Calculated properties

CuAlC4N4 (P-43m) by DFT (r2SCAN) → V/N 20 Å3/atom
LuHAt2 (P63/mmc) by rVV10 → V/N 28 Å3/atom
tetragonal Hf1 Rh6 Ta1 (P4/mmm, No. 123) by DFT (r2SCAN) → electrical resistivity at 300 K 9 uOhm cm
tetragonal In1 Rh1 Zr4 (P4/mmm, No. 123) by MACE-MPA-0 (machine-learned potential) → V/N 21 Å3/atom
tetragonal Mg1 N2 Sn1 (I-42d, No. 122) by LAK → calculated VBM–CBM gap 1.9 eV; vs experiment: Mg1 N2 Sn1 (alloy, Fm-3m): band gap 2.3 eV
trigonal F1 Ru1 Se1 (P3m1, No. 156), keeping the RuSF lattice by r2SCAN-L → calculated VBM–CBM gap 0.0 eV
tetragonal Ga1 In3 P4 (P-4m2, No. 115) by HISS → calculated VBM–CBM gap 1.9 eV; vs experiment: In0.75Ga0.25P (P63mc): band gap 1.6 eV (nanostructure, 10 K, photoluminescence assigned to band-to-band emission)
orthorhombic Pt1 Rh2 (Cmcm, No. 63) by PET-OMAD-S (machine-learned potential) → lowest optical-branch frequency at the BZ center (negative for an imaginary mode) 104.9 cm-1